formula	symmetry	case	method	remark	result	measured
trigonal VGa5La3O14	P321, no. 150	-	r2SCAN	-	largest on-site spin moment 1.000 Bohr magnetons	-
tetragonal MnY2Be2O7	P-421m, no. 113	-	PBE+U	-	largest on-site spin moment 2.980 Bohr magnetons	-
westerveldite (iron monoarsenide)	-	+1.6% biaxial strain parallel to (001)	LDA	-	largest on-site spin moment 1.242 Bohr magnetons	unstrained FeAs (orthorhombic MnP-type, Pnma): ordered moment 0.5 μB (powder, for Fe, 12 K, neutron diffraction)
tetragonal manganese monosulfide	I-4m2, no. 119	-2.25% biaxial strain parallel to (001)	r2SCAN+rVV10	-	largest on-site spin moment 4.218 Bohr magnetons	unstrained MnS (α, Fm-3m): ordered moment 5 μB (for Mn, 4.2 K)
monoclinic Al2MnScO6	Pc, no. 7	-	PBE+U	-	largest on-site spin moment 3.890 Bohr magnetons	-
orthorhombic FeMo2Mg2O8	Cmce, no. 64	-	PBE+U	-	largest on-site spin moment 3.700 Bohr magnetons	-
orthorhombic NiRu2Sr3O9	Cmcm, no. 63	-	r2SCAN	-	largest on-site spin moment 1.710 Bohr magnetons	-
alpha-manganese(II) telluride	-	-	r2SCAN	-	largest on-site spin moment 4.377 Bohr magnetons	ordered moment 5 μB (NiAs type, for Mn)
KNiBO3	P212121	-	r2SCAN	-	largest on-site spin moment 1.640 Bohr magnetons	-
Ti2VS4Se2	P3m1	-3% biaxial strain in the (0001) plane	HSE06	-	largest on-site spin moment 1.242 Bohr magnetons	-
orthorhombic FeCd2PO6	Cmc21, no. 36	-	r2SCAN	-	largest on-site spin moment 4.050 Bohr magnetons	-
trigonal NiAs2O6	P-31m, no. 162	+1% biaxial strain parallel to (0001)	LDA+U	-	largest on-site spin moment 1.815 Bohr magnetons	unstrained NiAs2O6 (P-31m): ordered moment 2.11 μB (for Ni)
rhombohedral Fe2BiScO6	R3, no. 146	AFM, alternating (0001) planes	vdW-DF-cx	-	largest on-site spin moment 3.700 Bohr magnetons; E − EFM (reference started ferromagnetic) -204.0 meV per Fe atom	-
hexagonal MnLa4OS6	P63mc, no. 186	-	r2SCAN	not the ground state	largest on-site spin moment 4.270 Bohr magnetons	-
manganese(II) titanate-I	-	[0001] axis strained by +2%, remaining dimensions unchanged	PW91	-	largest on-site spin moment 4.240 Bohr magnetons	unstrained MnTiO3 (R-3): ordered moment 4.529 μB (for Mn, 5 K, neutron powder diffraction)
tetragonal TaNiCa3O7	I4mm, no. 107	-	r2SCAN	-	largest on-site spin moment 1.050 Bohr magnetons	-
VAsBr	-	2D sheet	HSEsol	-	largest on-site spin moment 1.213 Bohr magnetons	-
Na3LiMnO3	Cc	-	r2SCAN	-	largest on-site spin moment 4.290 Bohr magnetons	-
trigonal MnLi2N2	P-3m1, no. 164	uniaxial strain ε = +1.5% along [1-100]	PBEsol	-	largest on-site spin moment 2.503 Bohr magnetons; E_strained − E_unstrained 1.706 meV per atom; uniaxial stress (+ tensile, − compressive) 4.417 GPa	-
orthorhombic V2Bi2PbO9	Cmc21, no. 36	-	PBE+U	-	largest on-site spin moment 0.000 Bohr magnetons	-
rhombohedral Al4CoRhNb2	R-3m, no. 166	12 GPa	LAK	-	largest on-site spin moment 1.730 Bohr magnetons	-
tetragonal Cr2PCl	P-4m2, no. 115	-	BLYP	-	largest on-site spin moment 4.066 Bohr magnetons	-
trigonal praseodymium sesquioxide	P-3m1, no. 164	-	r2SCAN	-	largest on-site spin moment 1.849 Bohr magnetons	-
LiCaCrF6	P-31c	+2.25% shear strain between [1-100] and [0001]	PBEsol+U	-	largest on-site spin moment 2.769 Bohr magnetons	-